Calculated properties

DFT-HSE06 gives substitutional phosphorus on the antimony site (site 3 of 4) in indium gallium antimonide In₅GaSb₆ in Pmm2, No. 25 (1 in 12) a computed largest energy gap near the Fermi level of 0.335 eV and a computed HOMO-LUMO gap of 0.335 eV.

DFT-r2SCAN gives a neutral missing sodium atom in potassium sodium tantalum oxide KNaTa₂O₆ in Amm2, No. 38 (40-atom cell) a computed largest energy gap near the Fermi level of 2.769 eV and a computed HOMO-LUMO gap of 0.000 eV.

When Ba2BiTaO6 (R-3) is measured, the band gap is 3.2 eV (film, 40 nm, optical absorption). AM05 gives Ba2BiTaO6 in C2/m a computed largest energy gap near the Fermi level of 2.462 eV and a computed HOMO-LUMO gap of 2.462 eV.

DFT-HSE06 gives a neutral missing cesium atom in cesium magnesium zinc arsenide CsMg₂Zn₂As₃ in P4̄m2, No. 115 (32-atom cell) a computed largest energy gap near the Fermi level of 1.655 eV and a computed HOMO-LUMO gap of 0.000 eV.

DFT-PBEsol predicts that a neutral mercury-on-silicon antisite defect in HgLi₂Se₄Si in I4̄2m, No. 121 (32-atom cell) has a computed largest energy gap near the Fermi level of 0.915 eV and a computed HOMO-LUMO gap of 0.000 eV.

B3LYP gives Zr2SnPtSe8 in P3m1 a computed largest energy gap near the Fermi level of 0.987 eV and a computed HOMO-LUMO gap of 0.987 eV.

DFT-HSE06 predicts that the cadmium mercury sulfide CdHgS₂ in Pmc2₁, No. 26 has a computed largest energy gap near the Fermi level of 1.295 eV and a computed HOMO-LUMO gap of 1.295 eV.

Experiment gives Ag2HgSnS4 (Pmn21) a band gap of 1.32 eV (wurtzite-stannite). GW (G₀W₀@HSE06) predicts that Ag2HgSnS4 in Pmn21 has a computed largest energy gap near the Fermi level of 0.934 eV and a computed HOMO-LUMO gap of 0.934 eV.